Simulation summary

KNaPdH4 (space group I-4m2) by DFT (r2SCAN) => atomic volume 15.8 A^3/atom
CuAu-ordered GaAlN2 (space group P-4m2) by DFT (PBE) => atomic volume 11.2 A^3/atom
W2Mo (space group I4/mmm) by optB88-vdW => atomic volume 16.0 A^3/atom
tetragonal Sr3BaF4Cl4 (space group I4mm) by SevenNet-l3i5+D3(BJ) (machine-learned potential) => atomic volume 20.8 A^3/atom
rock-salt TiC (space group Fm-3m) by DFT (PBE) => atomic volume 10.2 A^3/atom [observed: volume 10.13 Å³/atom (diffraction)]
orthorhombic BaCl2 (space group Pnma) by DFT (PBEsol) => atomic volume 28.4 A^3/atom [observed: volume 29.24 Å³/atom (diffraction)]
trigonal ZnMgSSe (space group P3m1) by DFT (PBEsol) => atomic volume 22.5 A^3/atom
layered hexagonal AlN (space group P63/mmc) by PET-OMat-S+D3(BJ) (machine-learned potential) => atomic volume 9.7 A^3/atom [observed: AlN (P63mc): volume 10.43 Å³/atom (diffraction)]
orthorhombic Au3K2 (space group Immm) by PET-MAD-S 1.6 (machine-learned potential) => atomic volume 27.3 A^3/atom [observed: volume 27.04 Å³/atom (diffraction)]
cubic LiAgS (space group F-43m) by PBE+D3(BJ) => atomic volume 17.1 A^3/atom
hcp Re (space group P6_3/mmc) by DFT (PBEsol) => atomic volume 14.6 A^3/atom [observed: volume 14.71 Å³/atom (diffraction)]
Hg2STe (space group R3m) by DFT (r2SCAN) => atomic volume 30.8 A^3/atom
monoclinic InAl7Sb7As (space group Cm) by DFT (PBEsol) => atomic volume 29.1 A^3/atom
trigonal Si3GeSn2 (space group P3m1) by DFT (r2SCAN) => atomic volume 24.9 A^3/atom
monoclinic Mo2SSe2Te (space group P2_1/m) by r²SCAN+D3(BJ) => atomic volume 21.5 A^3/atom
tetragonal GaTlSe2 (space group I4/mcm) by MACE-MPA-0 (machine-learned potential) => atomic volume 28.0 A^3/atom [observed: volume 26.01 Å³/atom (diffraction)]